DFT results

DFT (r2SCAN) predicts that Mg2CuAlSe4 [I-42m] has a lowest ω_opt(Γ) (< 0 if imaginary) of 67.88 1/cm, a κ_l,avg (300 K) of 5.811 W/m·K, an in-plane (⊥ c) lattice thermal conductivity at 300 K of 5.767 W/m·K, a lattice thermal conductivity in the c direction at 300 K of 5.899 W/m·K and an isotopically pure lattice thermal conductivity κ_pure at 300 K, averaged over x, y and z of 5.924 W/m·K.
PET-OMat-S (machine-learned potential) gives Al4BAs3Sb2 [R3m] (2 GPa) a lowest ω_opt(Γ) (< 0 if imaginary) of 34.47 1/cm.
PBEsol on HSE06 bands + spin-orbit coupling predicts that CaSnSeTe [Pmm2] has an isotropic average of the electron mobility at T = 300 K of 225.9 cm2/V·s and a directionally averaged hole mobility at 300 K of 614.0 cm2/V·s.
DFT (r2SCAN) predicts that Nb2GaC MAX phase (ε_biax = -0.75% in the (0001) plane) has a calculated band gap of 0.0 eV.
OFR2 predicts that RhPtCuAl [Pmmm] has a volume of 13 Å³/atom.
DFT (PBEsol) predicts that Gd6As2PSb3 [C2/m] has a longitudinal sound velocity v_l (polycrystalline) of 4.021 km s⁻¹, a transverse sound velocity v_t of the polycrystalline aggregate of 2.320 km s⁻¹ and an elastic Debye temperature θ_D of 257.3 K.
hybrid DFT (HSE06) gives MgZnIn [P-62m] an E_f of -0.1 eV per atom.
DFT-LDA predicts that Sr2NiCuSb2 [P-6m2] has a density of states within about 0.2 eV of the Fermi energy of 0.615 states/eV per atom.
DFT (PBEsol) predicts that rock-salt InP [Fm-3m] (uniaxially strained by -2.25% along [111]) has a volume of 20 Å³/atom. In the lab, unstrained InP (F-43m) shows a volume of 25.41 Å³/atom (diffraction).
DFT (r2SCAN) predicts that CrSnO2 [P6_3/mmc] has a calculated band gap of 0.0 eV.
r2SCAN+D3(BJ) predicts that Sn3PtS4Se2Te2 [P1] has a density of 6.058 g/cm^3, an average distance from each atom to its closest neighbor of 2.552 angstrom, an a of 6.534 angstrom, a lattice parameter b of 7.083 angstrom, a lattice parameter c of 7.549 angstrom and an average bond length from Pt to its 6 closest atoms of 2.526 angstrom.
DFT (r2SCAN) predicts that Mg2MnHf3Ir6 [Immm] (remark: without LO-TO splitting) has a top zone-centre optical mode of 322 1/cm.
DFT-LDA predicts that SrAg2Te2 [I4/mmm] has a directionally averaged hole effective mass (harmonic mean) of 0.361 m0.
DFT (PBEsol) gives CdZn6Se7 [R3m] (remark: doubtful) an ε(0) of 11.
hybrid DFT (HSE06) gives CN [Pnnm] a calculated band gap of 5.3 eV.
vdW-DF-cx predicts that V2S5 [P21/m] has a calculated band gap of 0.0 eV.
r2SCAN+rVV10 predicts that TaGa2F8 [C2/m] (remark: doubtful: two programs disagree under rVV10) has a conventional-cell β of 98.17 °.
PET-OMat-S (machine-learned potential) predicts that LaNiBi [F-43m] has a longitudinal sound velocity v_l (polycrystalline) of 3.625 km s⁻¹, a transverse sound velocity v_t of the polycrystalline aggregate of 2.049 km s⁻¹ and an elastic Debye temperature θ_D of 230.6 K.
DFT (PBEsol) predicts that zinc-blende HgS has a volume of 26 Å³/atom. Experimentally, it has a volume of 25.05 Å³/atom (diffraction).
MS2 gives HfTiWPd [P4mm] (remark: doubtful: it includes the strain energy of another functional's geometry) an E_f of -0.3 eV per atom.
DFT (r2SCAN) predicts that AuLiCu2 [P4/mmm] has a density of states within about 0.2 eV of the Fermi energy of 0.282 states/eV per atom, a mean carrier speed at the Fermi energy of 8.328 10⁵ m/s, an intraband plasma frequency ω_p (isotropic average) of 7.416 eV, an ω_p (basal plane) of 7.300 eV, a bare c-axis plasma frequency ω_p,c of 7.643 eV and a ρ × λ (directional average) of 9.371 10⁻¹⁶ Ω m².
DFT (PBEsol) gives CeFeGe3 [I4mm] (2.5 GPa) a lowest ω_opt(Γ) (< 0 if imaginary) of 110.2 1/cm.
DFT (PBEsol) predicts that Re2CoZn [P4mm] (in the unit cell of Mn2CoZn) has a lowest ω_opt(Γ) (< 0 if imaginary) of 184.7 1/cm.
BEEF-vdW gives Fe3GaSn2 [P6/mmm] an E_f of 0.0 eV per atom.
SCAN predicts that AlSnTe3 [P-31m] has an electron effective mass of 0.10 m0.
DFT-LDA predicts that Sr2GeN2F2 [P-3m1] has a calculated smallest valence-to-conduction band gap at the same k-point of 1.730 eV.
evGW0@r2SCAN predicts that NaHgSbO4 [I-4] has a calculated band gap of 3.1 eV.
DFT (PBEsol) predicts that SrCu2SiS3Se [P1] (+1.6% biaxial strain in the (001) plane, other dimensions held) has an ε(0) of 13.
DFT-LDA gives GeSi2 [Imma] ((001) in-plane biaxial strain of -3%, no out-of-plane cell relaxation) (remark: doubtful: the gap is so narrow that the bands may be crossed or inverted) a calculated band gap of 0.1 eV.
DFT (PBEsol) gives In4NP3 [P3m1] a volume of 23 Å³/atom.
DFT (PBEsol) predicts that Cs2KNaOI2 [Immm] (ε_biax = +1.2% in the (001) plane) has a lowest ω_opt(Γ) (< 0 if imaginary) of 24.63 1/cm, a mean electronic dielectric constant ε_∞ of 3.251 and an orientationally averaged refractive index in the long-wavelength limit of 1.803.
hybrid DFT (HSE06) predicts that Mg2Zn3CdS2Se4 [P1] has an E_f of -1.1 eV per atom.